First-principles data

Crystal & Space group & Case & Theory & Remark & Result & expt. \\
\hline
Ag3BiTe4(111) & P2/m & - & r2SCAN+rVV10 & - & electron work function 5.03 eV & - \\
Cu2CdSnTe3S & Cm & - & DFT-HSE06 & - & computed E_g^dir 0.77 eV; crystal density 5.73 g/cc; E_hull (compound itself excluded from the hull) 21 meV atom⁻¹ & - \\
Mn3Cu3Ga2 & R3m & - & DFT-r2SCAN & - & magnetization M 0.50 μB per atom & - \\
MgIn7Si4F24 & P-43m & - & PBE0 & - & magnetization M 0.00 μB per atom & - \\
Cs2NaGaP2 & Ibam & - & G0W0 from r2SCAN (with r2SCAN's spin-orbit coupling added) & - & computed E_g^dir (G0W0+SOC) 2.48 eV; computed minimum direct gap minus fundamental gap from G0W0 with spin-orbit coupling 0.02 eV & - \\
In6WO12 & R-3 & - & DFT-HSE06 & without LO-TO splitting & highest optical phonon frequency at Γ 839 1/cm & - \\
Ti2WO6 & P-31m & - & r2SCAN+U+rVV10 & - & volume per atom 10.6 Å3/atom & - \\
Ca3HgN & Pm-3m & - & DFT-PBEsol & - & volume per atom 22.7 Å3/atom & - \\
tricalcium aluminate (Ca3Al2O6) & I4/mmm & - & r2SCAN (on a learned potential's structures, which DFT didn't relax again where its forces were small, with any size correction from that potential's own relaxations) & - & activation barrier for interstitial hydrogen migration in three dimensions 0.68 eV & - \\
sulvanite Cu3VS4 & - & - & DFT-HSE06 & - & computed band gap 2.04 eV & band gap = 1.3 eV (infrared absorption edge) \\
ordered ZnTe0.5Se0.5 & R3m & - & r2SCAN+rVV10 & - & volume per atom 25.2 Å3/atom & - \\
Ba24Mn7TaO40 & I-4m2 & - & r2SCAN+U & - & enthalpy of formation -2.70 eV atom⁻¹ & - \\
MgHf4N5(201) & C2/m & - & DFT-r2SCAN & - & surface energy per unit area 1.70 J m-2 & - \\
Co2TaTe2 & Pbam & - & r2SCAN+rVV10 & - & largest atomic magnetic moment 1.11 μB; saturation magnetization 0.00 T; magnitude of the spin polarisation of the Fermi-level density of states 0.00 %; FM stabilisation energy against the most favourable competing order -19 meV per magnetic atom & - \\
HfMnSi & Pnma & - & DFT-r2SCAN & - & incompressibility 138 GPa & - \\
SrInAlTe4(211) & P4/nbm & - & DFT-r2SCAN & - & surface energy per unit area 0.32 J m-2 & - \\
Na2ZnGaF7 & Imma & - & DFT-r2SCAN & - & enthalpy of formation -2.89 eV atom⁻¹ & - \\
Sc2Ir3Si4 & Cmce & - & DFT-r2SCAN & - & elongation of the equilibrium morphology 1.02; flatness of the equilibrium crystal habit 1.11; relative area of the most exposed facet family in the Wulff construction 30 %; Wulff-shape surface energy Σγ_hkl A_hkl/ΣA_hkl 1.695 J m-2; energy of formation of a 5 nm nanocrystal -0.782 eV atom⁻¹; particle sphericity from the Wulff construction 0.96 & - \\
Hg3In2Se3S3 & R3 & - & r2SCAN+rVV10 & - & volume per atom 27.8 Å3/atom & - \\
Pb3SnTe4 & R-3m & - & HSE06+D3 & - & computed band gap 0.76 eV & - \\
Nb3Au(221) & Pm-3n & - & r2SCAN+rVV10 & - & electron work function 4.04 eV & - \\
Zr3ZnS & Cmcm & - & DFT-r2SCAN & - & volume per atom 19.7 Å3/atom & - \\
Ni4Sn3Si & P21/m & (10-2) surface, no spin & DFT-r2SCAN & - & surface energy per unit area 1.17 J m-2 & - \\
YCuTe2 & P2/m & - & DFT-HSE06 & - & computed band gap 0.87 eV & YCuTe2 (low-temperature trigonal, P-3m1): band gap = 0.6 eV (ceramic) \\
Ag3PSe4 & Pmn21 & temperature: 300 & Boltzmann equation in r2SCAN & - & ⟨Γ/ω⟩ (phonon BTE, r2SCAN, 300 K) 17.42 % & - \\
Fe4Ni & R-3m & (11-20) surface & DFT-r2SCAN & - & electron work function 4.80 eV & - \\
Gd4SiS3 & I4/mmm & - & DFT-r2SCAN & - & computed band gap 0.00 eV & - \\
Be8Sn7GeAs12P4 & P1 & - & r2SCANh & - & computed band gap 1.40 eV & - \\
spinel tin nitride & Fd-3m & - & r2SCAN+rVV10 & - & crystal density 7.47 g/cc; E_hull (compound itself excluded from the hull) 8 meV atom⁻¹; cohesion energy 4.24 eV atom⁻¹ & density = 7.42 g/cm³ (γ, spinel) \\
α-B2O3 & P3121 & - & the study of doping limits (r2SCAN, against HSE06's band edges) & - & upper limit of the Fermi level under n-type doping, measured down from the CBM 1.58 eV; p-type doping limit relative to the valence band maximum 1.02 eV & - \\
Ba2Sn(AsO4)2 & R-3m & - & HSE06 with spin-orbit coupling & - & computed band gap 4.52 eV & - \\
magnesium bromide (MgBr2) & P-3m1 & - & r2SCAN+rVV10 & - & crystal density 3.85 g/cc; cohesion energy 3.30 eV atom⁻¹ & density = 3720 kg/m³, or 3.72 g/cm³ (298 K), cohesive energy = 214 kcal/mol (298 K) \\